Computed values

In experiments on SiO2 (P3221), the shear modulus is 45 GPa (quartz, isotropic polycrystalline average), the Young's modulus is 76 GPa (quartz, single crystal, whisker, along whisker axis), the Poisson's ratio is 0.08 (quartz, isotropic mean value for mineral) and the longitudinal speed of sound is 5970 m/s (quartz, mean over crystal orientations). At the GGA-PBE level, α-quartz SiO2 (space group P3221) shows a Hill shear modulus of 42.21 GPa, an E_Hill of 87.40 GPa, a total-energy difference E − E_P3121 of 0.00 meV per atom, an isotropic Poisson ratio (VRH) of 0.035 and a longitudinal sound velocity vl (polycrystalline) of 5.949 km/s.

At the r²SCAN level, Rb2KBiF6 (space group Fm-3m) shows a hole eff. mass (directional harmonic avg.) of 2.025 mₑ.

Experiment gives CdTe (F-43m) a volume of 34.01 Å³/atom (diffraction). According to GGA-PBE, cubic cadmium(II) telluride (space group F-43m) has a mean atomic volume of 36.3 Å³ per atom.

At the GGA-PBEsol level, CaSb2O6 (calcium metaantimonate) (space group P-31m) (on the lattice of PbSb2O6) shows a lowest optical-branch frequency at the BZ center (negative for an imaginary mode) of 121.8 cm⁻¹, a direction-averaged optical dielectric constant of 3.554, a directionally averaged long-wavelength refractive index of 1.885 and a Δn (ne − no) of -0.208.

According to GGA-PBEsol, In2GeSiO7 (space group Cm) (+2% biaxial strain in the (010) plane, other dimensions held) has an effective mass of electrons of 0.28 mₑ.

At the GGA-PBE level, GaB3P2Sb2 (space group R3m) shows a theoretical density of 4.885 g/cc, a mean distance to the closest neighbouring atom of 2.111 Å, a lattice parameter a of 3.651 Å, a lattice constant c of 36.02 Å and a mean B-site bond distance (CN = 4) of 2.193 Å.

In experiments on PtS (P42/mmc), the optical gap is 0.8 eV (300 K, direct). At the HSE06@PBE level, tetragonal platinous sulfide shows a calculated minimum direct band gap of 1.669 eV.

In the lab, unstrained TiO2 (anatase, I41/amd) shows a hole mass of 0.8 m_e. At the GGA-PBE level, anatase TiO2 (space group I41/amd) (-1.2% biaxial strain in the (001) plane) shows a hole eff. mass (directional harmonic avg.) of 1.546 mₑ, a strain energy per atom of 2.793 meV per atom and an average in-plane stress (σxx + σyy)/2 (tensile > 0) of -3.073 GPa.

According to r²SCAN, YbNi2SiGe (space group I4mm) (remark: doubtful: it includes the strain energy of another functional's geometry) has a formation energy of -0.70 eV/atom.

According to GGA-PBE, Cu2FeSnS4 (space group I-42m) has a magnetic moment of 0.49 μB/atom.

At the GGA-PBEsol level, Pd3NiGe2Si2 (space group Pm) (-1% biaxial strain in the (001) plane) shows a calculated bandgap energy of 0.00 eV.

According to GGA-PBEsol, In2AuSb (space group F-43m) has a formation energy of 0.06 eV/atom.

According to GGA-PBE, Zn3SSeTe (space group P3m1) has an effective mass of electrons of 0.09 mₑ.

At the GGA-PBEsol level, a two-dimensional (2D) nanosheet of ZrSSe (+3% biaxial strain in its plane) (remark: doubtful) shows an EA of 5.04 eV.

According to GGA-PBEsol, HfSnO4 (space group Cmmm) (-1.2% uniaxial strain along [001]) has a lattice parameter a of 6.806 Å, a b-axis length of 6.848 Å, a lattice constant c of 3.156 Å, a theoretical density of 8.155 g/cc, a mean distance to the closest neighbouring atom of 2.066 Å and a shortest bond length from Sn to its first coordination sphere of 2.071 Å.

At the SevenNet-0 (machine-learned potential) level, HfNbTi2O8 (space group Pmmm) (+2% biaxial strain in the (001) plane) shows a strain energy per atom of 12.66 meV per atom and an average in-plane stress (σxx + σyy)/2 (tensile > 0) of 8.486 GPa.

According to MACE-MPA-0 (machine-learned potential), In3P2As (space group Imm2) (remark: without LO-TO splitting) has a highest-frequency Γ mode without LO–TO splitting of 310 cm⁻¹.

At the GGA-PBE level, HfCrN2 (space group P4/mmm) shows a magnetic moment of 0.72 μB/atom.

At the MACE-MPA-0 (machine-learned potential) level, AlIn5As6 (space group Cm) (-3% uniaxial strain along [010]) shows a strain energy per atom of 5.275 meV per atom and a uniaxial stress σ (positive in tension) of -1.987 GPa.

In the lab, AgCuSe (Pmmn) at ambient pressure shows a volume of 17.57 Å³/atom (diffraction). At the PET-OMat-S+D3(BJ) (machine-learned potential) level, AgCuSe (space group Cmcm) (at 20 GPa) shows a mean atomic volume of 14.0 Å³ per atom.

In experiments on unstrained GeSe2 (layered, α-GeS2 type, P21/c), the density is 4.39 g/cm³. According to GGA-PBE, GeSe2 (germanium(IV) selenide) (space group Fdd2) (+2.25% biaxial strain in the (001) plane) has a lattice parameter a of 12.02 Å, a b-axis length of 24.69 Å, a lattice constant c of 8.227 Å, a theoretical density of 3.763 g/cc, a mean distance to the closest neighbouring atom of 2.400 Å and a shortest bond length from Ge to its first coordination sphere of 2.397 Å.

At the r²SCAN level, W3Ge2Si4 (space group Cm) (remark: doubtful) shows a D(E) averaged from about 0.2 eV below to about 0.2 eV above EF of 0.087 states/eV per atom.

At the GGA-PBE level, a two-dimensional (2D) nanosheet of ZrSe2 (zirconium(IV) selenide) (+6% uniaxial strain in its plane, at right angles to a shortest lattice vector, other dimensions held) shows an ionization potential of 5.60 eV.

In experiments on unstrained ZnSe (F-43m), the volume is 22.76 Å³/atom (diffraction). According to r²SCAN, zinc-blende ZnSe (space group F-43m) (-1.5% biaxial strain in the (001) plane) has a mean atomic volume of 22.3 Å³ per atom.